| crystal | symmetry | case | observed | theory | remark | result |
|---|---|---|---|---|---|---|
| orthorhombic AsCu₃S₄ | - | +1.6% biaxial strain in the (001) plane | unstrained AsCu3S4 (Pmn21): band gap 1.24 eV | PBEsol0 | - | calculated E_g 1.6 eV |
| CdGe₂MgO₆ | R3 | - | - | GGA-PBE | - | m_h* (harmonic average over directions) 2.313 m₀ |
| CdPd | P6̄m2 | - | - | r²SCAN | - | second-order elastic constant C13 106.2 GPa; second-order elastic constant C33 224.7 GPa; second-order elastic constant C44 48.27 GPa; Poisson's ratio (Hill) 0.372; longitudinal sound velocity v_l (polycrystalline) 3.886 km s⁻¹; aggregate shear-wave velocity V_S 1.752 km s⁻¹ |
| B₆La | Pm3̄m | - | - | DFT-LDA | - | lowest optical phonon frequency at Γ (imaginary shown as negative) 189.1 cm⁻¹ |
| AsBaCdF | P4/nmm | +1% uniaxial strain along [001] | - | GGA-PBEsol | - | cell volume per atom 23 Å³ per atom |
| CoCuPd | P3̄m1 | - | - | MACE-MPA-0 (machine-learned potential) | without LO-TO splitting | highest optical phonon frequency at Γ 235 cm⁻¹ |
| O₃PbZr | Amm2 | - | a = 4.134, b = 5.89, c = 5.897 Å (diffraction, on the paper's own axes); O3PbZr (Pbam): density 8.3 g/cm³ | r²SCAN | - | crystallographic density D_x 7.832 g cm⁻³; average nearest-neighbor distance 2.102 angstrom; cell length a 4.138 angstrom; b 5.895 angstrom; unit cell dimension c 6.022 angstrom; shortest Pb–X distance (X any atom) 2.355 angstrom |
| N₅NbTi₃Zr | I4mm | -1.5% biaxial strain in the (001) plane | - | DFT-LDA | - | density of states N(E) averaged over approximately E_F ± 0.2 eV 0.368 states/eV per atom |
| AgLi₂Sb | F4̄3m | - | volume 17.83 Å³/atom (diffraction) | GGA-PBEsol | - | cell volume per atom 18 Å³ per atom |
| wurtzite BP | P63mc | - | BP (zinc blende, F-43m): highest zone-centre phonon 794 cm⁻¹ (300 K, Raman scattering) | SCAN | without LO-TO splitting | highest optical phonon frequency at Γ 822 cm⁻¹ |
| AgAlCu | P3m1 | - | - | PET-OMat-S (machine-learned potential) | - | bulk modulus 108 GPa |
| C₂GeSi₂ | Imm2 | - | - | r2SCAN+rVV10 | - | density of states N(E) averaged over approximately E_F ± 0.2 eV 0.160 states/eV per atom |
| O₄SiTi | I4₁md | +0.75% biaxial strain in the (100) plane | - | DFT-LDA | - | calculated E_g (direct) 1.366 eV |
| Mn2Fe3Pt4Ni3 | Amm2 | -1.5% uniaxial strain along [001] | - | GGA-PBE | - | cell length a 3.737 angstrom; b 16.13 angstrom; unit cell dimension c 5.290 angstrom; crystallographic density D_x 12.85 g cm⁻³; average nearest-neighbor distance 2.623 angstrom; minimum distance from Pt to its nearest neighbors 2.633 angstrom |
| GeN₄SiSn | Pm | - | - | GGA-PBE | - | cell volume per atom 13 Å³ per atom |
| HfN₂V | P6̄m2 | - | - | TPSS | - | density of states N(E) averaged over approximately E_F ± 0.2 eV 0.469 states/eV per atom; average electron speed at the Fermi level 3.142 10⁵ m/s |
| Ag2BaMgP2O8 | P-3m1 | - | - | SevenNet-0+D3(BJ) (machine-learned potential) | - | bulk modulus 96 GPa |
| GaNaSeTe | R3m | - | - | r2SCAN+D3(BJ) | - | crystallographic density D_x 4.092 g cm⁻³; average nearest-neighbor distance 2.731 angstrom; cell length a 4.272 angstrom; unit cell dimension c 23.05 angstrom; ⟨d_NN⟩ (Na site, 4-fold coordination) 2.869 angstrom |
| GeHf₄O₁₆Si₂Sn | P4̄m2 | -0.75% biaxial strain in the (001) plane | - | GGA-PBE | - | total energy per atom referenced to zero strain 1.616 meV/atom; mean in-plane stress (negative in compression) -2.626 GPa |
| ZrPtAs2Cl2 | P2/m | at 1.5 GPa | - | r2SCAN+D3(BJ) | - | cell volume per atom 21 Å³ per atom |
| Co | Fm-3m | - | volume 11.17 Å³/atom (diffraction) | r²SCAN | - | cell volume per atom 11 Å³ per atom |
| wurtzite InAs | P63mc | - | a = 4.274 Å (wurtzite); InAs (F-43m): density 5.67 g/cm³ | GGA-PBE | - | cell length a 4.367 angstrom; unit cell dimension c 7.175 angstrom; crystallographic density D_x 5.317 g cm⁻³; average nearest-neighbor distance 2.678 angstrom |
| Mn2VNbO6 | R3 | - | - | GGA-PBEsol | not the ground state | cell volume per atom 11 Å³ per atom |
| Al₄S₂SeTe | - | two-dimensional crystal | - | DFT-LDA | doubtful | VBM depth below vacuum 5.4 eV |
| TaWS2Se2 | - | sheet | - | revPBE | - | density of states N(E) averaged over approximately E_F ± 0.2 eV 0.474 states/eV per atom |
| 2H-Se₂W | - | - | band gap 1.2 eV (2H, bulk, indirect) | GW (G₀W₀@PBE) | doubtful | calculated E_g 1.7 eV |
| LaO₆SbTi₂ | Cm | - | - | SevenNet-l3i5 (machine-learned potential) | - | bulk modulus 81 GPa |
| CdS₂Sn | Pmm2 | on the lattice of PbSnS2 | - | MACE-MPA-0 (machine-learned potential) | without LO-TO splitting | highest optical phonon frequency at Γ 207 cm⁻¹ |
| AlAsGaSb | Pmm2 | - | - | GGA-PBEsol | - | bulk modulus 60 GPa |
| AsPSe₂Te | - | two-dimensional crystal, +1.5% uniaxial strain in its plane, at right angles to a shortest lattice vector | - | HSE | doubtful: the step to a band edge, which was taken from another method's bands, may not hold here | electron affinity χ 4.6 eV |
| gahnite (Al₂O₄Zn) | - | - | - | HSE03 | - | calculated E_g 5.7 eV |
| I₂Sr | Fm3̄m | - | - | GGA-PBEsol | - | calculated E_g (direct) 2.967 eV |